Computed values

With r2SCAN meta-GGA, we obtain for BaAl2O4 (P6322) (+2.4% biaxial strain in the (0001) plane) a calculated minimum direct energy gap of 4.461 eV. Experimentally, BaAl2O4 (P63) has an optical gap of 6.5 eV (roughly, at 10 K, by ultraviolet excitation spectroscopy, on a powder). Calculations on CaAgAsS4 (I-4, no. 82) with SevenNet-0 (machine-learned potential) (remark: without LO-TO splitting) yield a top zone-centre optical mode of 380 cm^-1. With HSE06 hybrid DFT, we obtain for MgVF6 (C2/m) (+1% biaxial strain in the (100) plane) a magnetization M of 0.12 μ_B/atom. With r2SCAN meta-GGA, we obtain for stannite Cu2ZnSiTe4 (I-42m) (+3% biaxial strain in the (110) plane, other dimensions held) a calculated bandgap energy of 0.22 eV. In experiments on unstrained Cu2ZnSiTe4 (tetragonal, I-42m), the band gap is 1.47 eV. Calculations on Co4Pd3Ni3 (P3m1, no. 156) (+2% uniaxial strain along [11-20]) with optB86b-vdW yield a magnetization M of 0.98 μ_B/atom. With r²SCAN+D3(BJ), we obtain for 1T-TiTe2 (-1% uniaxial strain along [11-20]) a volume of 26.9 A^3/atom. Experiment gives unstrained TiTe2 (P-3m1) a volume of 26.76 Å³/atom (diffraction). With PBEsol+U+SOC, we obtain for CaPd5 (F-43m, no. 216) (on the lattice of SrPd5) a calculated bandgap energy of 0.00 eV. With PET-MAD-S 1.6 (machine-learned potential), we obtain for MgLi2SiS2Se2 (Pm) (Pm order with 58% unlike pairs) a bulk modulus K of 42 GPa. Calculations on ε-FeSi (P2_13, no. 198) (+3% uniaxial strain along [110]) with DFT (PBEsol) yield a volume of 11.0 A^3/atom. Calculations on BiBr3 (R-3, no. 148) with HSE12 yield a calculated minimum direct energy gap of 3.915 eV. With r2SCAN meta-GGA, we obtain for Mg4SnS2Se3 (R-3m, no. 166) a calculated bandgap energy of 1.29 eV. With DFT (PBEsol), we obtain for TiBiO3 (Pm-3m, no. 221) (remark: without LO-TO splitting) a top zone-centre optical mode of 540 cm^-1. With MACE-MPA-0 (machine-learned potential), we obtain for ordered ZnPbS0.5SeTe0.5 (Amm2, no. 38) a heat of formation of -0.44 eV/atom. Calculations on ordered Mg0.25Cd0.75Se0.25Te0.75 (Amm2, no. 38) with PBEsol+D3 yield a calculated bandgap energy of 0.60 eV. With r2SCAN meta-GGA, we obtain for MgNi2O3 (Immm, no. 71) a largest on-site spin moment of 1.676 μ_B. Calculations on GaAlSe3 (Cmc21) with r²SCAN+D3(BJ) yield an electron band mass of 0.20 m_e. Calculations on Cd4SSeTe2 (Amm2) with Stillinger-Weber (force field) yield a relative energy vs. Pmm2 ordering of 1.162 meV/atom. With HSE06 hybrid DFT, we obtain for BaSrPt2Zn3 (Cm) a calculated bandgap energy of 0.00 eV. Calculations on Ir2TiGa (Fm-3m) with HSE06 hybrid DFT yield a heat of formation of -0.88 eV/atom. Calculations on rosiaite-type SrSb2O6 with DFT (PBEsol) (remark: without LO-TO splitting) yield a top zone-centre optical mode of 648 cm^-1. With rVV10, we obtain for C23H12F3NO6Se4 (P-1, no. 2) (on the lattice of C23H12F3NO6S4) a calculated bandgap energy of 0.93 eV. Calculations on Pt5AuP (P4/mmm) with r2SCAN meta-GGA yield an elastic tensor component C33 of 314.9 GPa, an elastic tensor component C44 of 40.38 GPa, a polycrystalline Poisson's ratio ν (Hill average) of 0.392, a longitudinal sound velocity vl (polycrystalline) of 4.081 km/s, a shear sound speed (polycrystalline) of 1.723 km/s and a Debye temperature ΘD from the average sound velocity of 231.9 K. Calculations on Sr2UP2O10 (C2/m, no. 12) with DFT (PBEsol) yield a volume of 13.9 A^3/atom. With DFT-LDA, we obtain for GeBi2Sb2Te7 (P-3m1, no. 164) (remark: doubtful: it includes the strain energy of another functional's geometry) a heat of formation of -0.13 eV/atom. With HSE06 hybrid DFT, we obtain for 1T-PdSe2 a mean density of states in a window of roughly ±0.2 eV centred on EF of 0.294 states/eV per atom and a ⟨vF⟩ of 4.912 10⁵ m/s. Calculations on C6H4BCl3N2S (C2/m, no. 12) with rVV10 (remark: without LO-TO splitting) yield a top zone-centre optical mode of 3158 cm^-1. Calculations on B2 RhAl (Pm-3m, no. 221) with TASK yield a mean density of states in a window of roughly ±0.2 eV centred on EF of 0.254 states/eV per atom and a ⟨vF⟩ of 6.276 10⁵ m/s. With rVV10, we obtain for C5H4N2O3S2 (P-1, no. 2) an electron band mass of 2.35 m_e. With r2SCAN meta-GGA, we obtain for ordered MgS0.8Te0.2 (I-4, no. 82) a median of the energy distribution of optical transitions of 7.016 eV. With DFT (PBEsol), we obtain for FeCo4Mn (P6/mmm, no. 191) (remark: doubtful: the cell is unstable against strain in DFT) an elastic tensor component C11 of -43.44 GPa, an elastic tensor component C12 of -219.6 GPa, an elastic tensor component C13 of 124.3 GPa, an elastic tensor component C33 of 343.2 GPa and an elastic tensor component C44 of 8.28 GPa. With sX-LDA, we obtain for Ga2Al3AsSb4 (Cm) (+2% uniaxial strain along [010], other dimensions held) a calculated bandgap energy of 0.72 eV. With r²SCAN+rVV10, we obtain for A15 Nb3Pt a mean density of states in a window of roughly ±0.2 eV centred on EF of 1.265 states/eV per atom.